Simulation summary

When Heusler MnRh₂Ge [Fm3̄m] is calculated with PET-OMat-S (machine-learned potential) (remark: without LO-TO splitting), the highest optical phonon frequency at Γ is 229 1/cm.
We ran PBE on MgZnF₄ [Cmmm] (remark: without LO-TO splitting) and found that its highest optical phonon frequency at Γ is 491 1/cm.
In experiments on unstrained HfO2 (monoclinic, P21/c), the highest zone-centre phonon is 774 cm⁻¹ (highest Raman-active mode, Raman spectroscopy). When rutile HfO₂ (+3% biaxial strain in the (001) plane) is calculated with PBE (remark: without LO-TO splitting), the highest optical phonon frequency at Γ is 718 1/cm.
We ran SevenNet-0 (machine-learned potential) on Zr3TiSe8 [Amm2] (remark: without LO-TO splitting) and found that its highest optical phonon frequency at Γ is 265 1/cm.
When Cu₄NH [P4̄3m] is calculated with PBE+D3 (remark: without LO-TO splitting), the highest optical phonon frequency at Γ is 1345 1/cm.
We ran MACE-MPA-0 (machine-learned potential) on Ta₃W₂Ru₅ [P4/mmm] (remark: without LO-TO splitting) and found that its highest optical phonon frequency at Γ is 157 1/cm.
We ran PBEsol on RuAl [P6̄m2] (on the lattice of CoAl) (remark: without LO-TO splitting) and found that its highest optical phonon frequency at Γ is 504 1/cm.
When TiCu [P-6m2] (-2.4% biaxial strain in the (0001) plane, other dimensions held) is calculated with MACE-MPA-0 (machine-learned potential) (remark: without LO-TO splitting), the highest optical phonon frequency at Γ is 249 1/cm.
We ran MACE-MPA-0 (machine-learned potential) on NbMoN₂ [P4/mmm] (remark: without LO-TO splitting) and found that its highest optical phonon frequency at Γ is 349 1/cm.
We ran PBE on cubic antiperovskite Ca₃NAs (on the lattice of Ca3NP) (remark: without LO-TO splitting) and found that its highest optical phonon frequency at Γ is 368 1/cm.
When Ba₂AgSb [Fm3̄m] is calculated with MACE-MPA-0 (machine-learned potential) (remark: without LO-TO splitting), the highest optical phonon frequency at Γ is 90 1/cm.
In the lab, AgGaS2 (I-42d) shows a highest zone-centre phonon of 368 cm⁻¹ (a transverse E mode). When chalcopyrite AgGaS₂ is calculated with LDA (remark: without LO-TO splitting), the highest optical phonon frequency at Γ is 367 1/cm.
As measured, unstrained AgBr (Fm-3m) has a highest zone-centre phonon of 85 cm⁻¹ (25 K, far-infrared reflection). When bromargyrite (AgBr) (-0.5% biaxial strain in the (111) plane) is calculated with GFN1-xTB (tight binding) (remark: without LO-TO splitting), the highest optical phonon frequency at Γ is 68 1/cm.
We ran PBE on Cd2SeTe [P3m1] (+3% biaxial strain in the (0001) plane) (remark: without LO-TO splitting) and found that its highest optical phonon frequency at Γ is 162 1/cm.
When chalcopyrite CdSnAs2 [I-42d] is calculated with PBEsol (remark: without LO-TO splitting), the highest optical phonon frequency at Γ is 223 1/cm.
We ran PBEsol on SnGe₂SiO₈ [C2] (remark: without LO-TO splitting) and found that its highest optical phonon frequency at Γ is 1033 1/cm.
We ran MACE-MPA-0 (machine-learned potential) on Co2PtNi5 [Cmmm] (remark: without LO-TO splitting) and found that its highest optical phonon frequency at Γ is 252 1/cm.
We ran PET-OMat-S (machine-learned potential) on TiIrSi₂ [Pmmm] (remark: without LO-TO splitting) and found that its highest optical phonon frequency at Γ is 385 1/cm.
When Li₄InGe [P6̄m2] is calculated with PET-MAD-S 1.6 (machine-learned potential) (remark: without LO-TO splitting), the highest optical phonon frequency at Γ is 391 1/cm.
We ran PET-OMAD-S+D3(BJ) (machine-learned potential) on TeSe₅ [C2] (at 4.5 GPa) (remark: without LO-TO splitting) and found that its highest optical phonon frequency at Γ is 226 1/cm.
We ran PET-OMat-S (machine-learned potential) on HfGeSi2O8 [P3m1] (remark: without LO-TO splitting) and found that its highest optical phonon frequency at Γ is 1183 1/cm.
We ran PBEsol on HfVN₂ [P6̄m2] (-1.2% biaxial strain in the (0001) plane) (remark: without LO-TO splitting) and found that its highest optical phonon frequency at Γ is 685 1/cm.
When CdGeNBi [P3m1] is calculated with PET-OMat-S (machine-learned potential) (remark: without LO-TO splitting), the highest optical phonon frequency at Γ is 581 1/cm.
We ran PET-OMAD-S (machine-learned potential) on purple plague (AuAl₂) [Fm3̄m] (+1% uniaxial strain along [111]) (remark: without LO-TO splitting) and found that its highest optical phonon frequency at Γ is 258 1/cm.